{"compound": "AlCo2W", "space_group": "Fm-3m, cubic", "method": "PBEsol", "D(E) averaged from about 0.2 eV below to about 0.2 eV above E_F [states/eV per atom]": 1.048, "mean Fermi speed [10⁵ m/s]": 2.142, "spin polarization near E_F [%]": -46.20, "maximum atom-resolved spin moment [μB]": 0.830}
{"compound": "Pt2Si", "space_group": "P-62m, hexagonal", "experimental value": "Pt2Si (I4/mmm): volume = 15.49 Å³/atom (diffraction)", "method": "r²SCAN+rVV10", "atomic volume [Å³ per atom]": 15}
{"compound": "BiLaS3", "space_group": "P3m1, trigonal", "method": "PBE", "softest optical mode frequency at q = 0 (negative if unstable) [cm-1]": 51.99, "relative permittivity ε_r (electronic contribution, averaged over directions)": 9.695}
{"compound": "hexagonal-diamond Ge", "space_group": "P63/mmc", "experimental value": "Ge (Fd-3m): transverse speed of sound = 3.1 km/s (293 K); Ge (phase not stated): Debye temperature = 374 K (low temperature limit)", "method": "PET-MAD-S 1.6 (machine-learned potential)", "isotropic aggregate V_S [km/s]": 2.694, "Θ_D (elastic) [K]": 312.5}